formula, space group, system, method, remark, result, observed
CoAl2, Cmcm, -, DFT (PBEsol), -, "speed of sound (longitudinal, polycrystalline) 6.917 km s⁻¹; transverse elastic wave velocity in the polycrystal 3.639 km s⁻¹; Debye temperature from elastic wave velocities 520.1 K", -
monoclinic InAlPSb, Cm, -, DFT (PBEsol), -, CBM effective mass 0.08 m_0, -
tetragonal InP (indium phosphide), P4_2/mnm, -, HSE06 hybrid DFT, -, calculated minimum direct band gap 1.519 eV, "InP (sphalerite, F-43m): band gap = 1.35 eV (at Γ)"
TaNbWRu3, Pm, -, r2SCAN meta-GGA, -, resistivity ρ at 300 K 19.9 uOhm cm, -
rhombohedral FeAuF6, R-3, "+1.6% (10-10) biaxial strain, out-of-plane dimension fixed", HSE06 hybrid DFT, -, lowest zone-center optical phonon frequency (negative if imaginary) 72.48 cm⁻¹, -
monoclinic Rb2CsKAg4S4, C2/m, -, r2SCAN meta-GGA, -, average volume per atom 27.3 A^3/atom, -
trigonal Sn3GeS2Se6, P3m1, (0001)-plane biaxial strain: +0.8%, r2SCAN+D3(BJ), -, lowest zone-center optical phonon frequency (negative if imaginary) 15.99 cm⁻¹, -
monoclinic Ta2ZrTiSi2, C2/m, -, HSE06 hybrid DFT, -, calculated VBM–CBM gap 0.00 eV, -
monoclinic PbCd3Se2Te2, Cm, -, HSE06 hybrid DFT, -, average volume per atom 26.9 A^3/atom, -
triclinic LaSeO3F, P-1, -, DFT (PBEsol), -, lowest zone-center optical phonon frequency (negative if imaginary) 36.42 cm⁻¹; mean clamped-ion dielectric constant 2.995; directionally averaged long-wavelength refractive index 1.731, -
CdInAsS, R3m, -, SOGGA11-X, -, calculated VBM–CBM gap 2.49 eV, -
monoclinic In3GaTeS3, Pm, -, optB88-vdW, -, average volume per atom 26.1 A^3/atom, -
tetragonal CoAuSn4, P4/mmm, -, mBEEF, -, ΔHf -0.15 eV/atom, -
monoclinic NbW4Mo, C2/m, -, r2SCAN meta-GGA, -, average volume per atom 16.1 A^3/atom, -
hexagonal GeSiC2, P-6m2, "uniaxial ε_[11-20] = +1%, ε⊥ = 0", r2SCAN+D3(BJ), -, strain energy 2.207 meV/atom; uniaxial stress (tension positive) 4.838 GPa, -
orthorhombic Al2In2PAsSb2, Fmm2, -, HSEsol, -, average volume per atom 27.2 A^3/atom, -
Na4H4TeSSe2, Cm, -, r2SCAN+D3(BJ)-ATM+SOC, -, hole conductivity effective mass (directional harmonic mean) 0.760 m_0, -
W2B, I4/mcm, "+4.5% uniaxial strain along [100], other dimensions held", DFT (PBEsol), -, lowest zone-center optical phonon frequency (negative if imaginary) -77.79 cm⁻¹, -
tetragonal BeAl2SiN4, I-42m, -, revM11, -, calculated minimum direct band gap 10.22 eV, -
orthorhombic MgRuO4, Pnc2, (001)-plane biaxial strain: -0.8%, DFT (PBEsol), -, average volume per atom 10.4 A^3/atom, -
rhombohedral AuAlSe2, R-3m, -, optB88-vdW, doubtful: it includes the strain energy of another functional's geometry, ΔHf -0.55 eV/atom, -
trigonal V2Fe, P-3m1, under 2.5 GPa pressure, DFT-LDA, -, density of states N(E) averaged over approximately EF ± 0.2 eV 0.606 states/eV per atom, -
orthorhombic In5AsP2SO2, Pmm2, -, MACE-MPA-0+D3(BJ) (machine-learned potential), -, average volume per atom 24.6 A^3/atom, -
tetragonal HfSb2 (hafnium diantimonide), I4/mmm, -, optB88-vdW, -, density of states N(E) averaged over approximately EF ± 0.2 eV 0.433 states/eV per atom; average vF 8.120 10⁵ m/s; unscreened plasma energy averaged over polarisation directions 6.455 eV; ab-plane unscreened plasma frequency 6.332 eV; c-axis Drude plasma frequency 6.693 eV; orientation-averaged ρλ product 11.65 10⁻¹⁶ Ω m², -
orthorhombic HfAgZn2, Immm, -, WC, -, density of states N(E) averaged over approximately EF ± 0.4 eV 0.404 states/eV per atom, -
rhombohedral AuAg, R-3m, -, DFT (PBEsol), -, resistivity ρ at 300 K 2.3 uOhm cm, -
CoSb3, Im-3, -, AM05, -, average volume per atom 22.6 A^3/atom, volume = 23.05 Å³/atom (diffraction)
orthorhombic MgSiPSb, I2_12_12_1, -, DFT (PBEsol), -, transverse elastic wave velocity in the polycrystal 2.640 km s⁻¹; Debye temperature from elastic wave velocities 301.8 K, -
rhombohedral Ca2Rh3Sb, R-3m, -, DFT (PBEsol), -, "in-plane ρ0 × λ (⊥ c) 21.50 10⁻¹⁶ Ω m²; ρ0λ along c 15.44 10⁻¹⁶ Ω m²; VRH Poisson's ratio 0.314; speed of sound (longitudinal, polycrystalline) 5.016 km s⁻¹; transverse elastic wave velocity in the polycrystal 2.614 km s⁻¹; Debye temperature from elastic wave velocities 328.5 K", -
rhombohedral AlSe (aluminum monoselenide), R-3m, -, DFT-LDA, -, ΔHf -0.68 eV/atom, -
Ta2SiGe, Amm2, -, DFT (PBEsol), -, average volume per atom 15.7 A^3/atom, -
LuCuGa, P63/mmc, -, PET-OMAD-S (machine-learned potential), -, bulk modulus B 84 GPa, -